compound  space group  system  theory  remark  computed bandgap energy [eV]  experimental value
Sc2SeTe2  R3m  -  LAK  -  0.8  -
rhombohedral indium(III) selenide  R-3m  under 2 GPa  HSE06  -  0.0  In2Se3 (β, R-3m) at ambient pressure: band gap = 1.31 eV
tetragonal ordered HgSn0.5Ge0.5P2  I-4  -  QSGW  -  0.7  -
orthorhombic Ag3Sn  Imm2  -  HSE06  -  0.0  Ag3Sn (Pmmn): band gap = 0 eV (a metal, no gap)
monoclinic Zr2CoSi2  C2/m  under uniaxial strain of -0.75% in the [001] direction  r2SCAN  -  0.0  -
orthorhombic MgV2O5  Cmcm  [001]–[100] shear strain: +2.25%  HSE06  -  3.5  -
monoclinic Hf2W2C3  C2/m  -  PBEsol  -  0.0  -
orthorhombic TaRuP  Pnma  -  PBEsol+DMFT  -  0.0  -
orthorhombic PbGe2Si5  Pmm2  -  r²SCAN+rVV10  -  0.0  -
tetragonal Cs5AuO2Te  P4/mmm  under uniaxial strain of -0.75% in the [001] direction  r2SCAN  -  1.4  -
rhombohedral CdPbF6  R-3  under 6 GPa  GW (G₀W₀@PBE)  -  5.0  -
orthorhombic ordered CuGa0.5Al0.5Se2  Aem2  (001)-plane biaxial strain: +1.2%  HSE06  -  0.8  unstrained CuGa0.5Al0.5Se2 (alloy): band gap = 2.21 eV (single crystal, 10 K, from A exciton series, wavelength-modulated reflectivity)
triclinic C3H6N8  P-1  under 2 GPa  DD-RSH-CAM  -  6.9  -
rhombohedral NaBrF2  R-3m  (0001)-plane biaxial strain: -2.4%  DD-RSH-CAM  -  5.8  -
trigonal Sr3Cu2Zn2As4  P-3m1  -  HSE06  -  0.6  -
tetragonal CaMgMnGa2  P4/mmm  -  PBEsol+SOC  -  0.0  -
tetragonal Mg3TaAu4  P4/mmm  lattice fixed to that of Mg3HfAu4  SCAN  -  0.0  -
tetragonal titanium digermanide  I4/mmm  -  SCAN  -  0.0  TiGe2 (Fddd): band gap = 0 eV (metallic, no gap)
tetragonal PdCuSn4  P4/mmm  lattice fixed to that of PdAgSn4  r²SCAN+SOC  -  0.0  -
cubic CaVO3  Pm-3m  on the lattice of SrVO3  HSE06  -  0.0  -
wolframite nickel tungstate  -  under 8 GPa  HSE06  -  3.2  NiWO4 (wolframite, P2/c) at ambient pressure: band gap = 2.97 eV
rhombohedral TlAgMnSnCl6  R3  lattice fixed to that of TlAgMnSnBr6  MS2  -  2.8  -
CsRb4CuSb2  R-3m  +1.5% shear strain between [0001] and [1-100]  SCAN+rVV10  -  1.1  -
tetragonal Ba2Au3In4Ga  P-4m2  (100)-plane biaxial strain: -1%  PBEsol  -  0.0  -
MoSbBi  C2/m  -  HSE06  -  0.0  -
monoclinic potassium tetratitanate  C2/m  -  DD-RSH-CAM  -  6.6  band gap = 3.54 eV (optical absorption edge)
rhombohedral La2CoCuO6  R-3  -  HSE06  doubtful  1.6  -
pyrochlore scandium disilicate  Fd-3m  -  HSEsol  -  5.6  -
rhombohedral In4Ga3As6Sb  R3m  -  HISS+SOC  doubtful: the gap is so narrow that the bands may be crossed or inverted  0.1  -
MnGa2Se4  I-4  spins parallel  HSE06  -  2.3  MnGa2Se4 (I-4): band gap = 2.5 eV (single crystal, 298 K, optical absorption edge)
scheelite-type calcium molybdate  -  -  HISS  -  5.6  band gap = 3.87 eV (powder, optical band gap)
rhombohedral LiLa2NbO6  R3  -  HSE06  -  5.3  -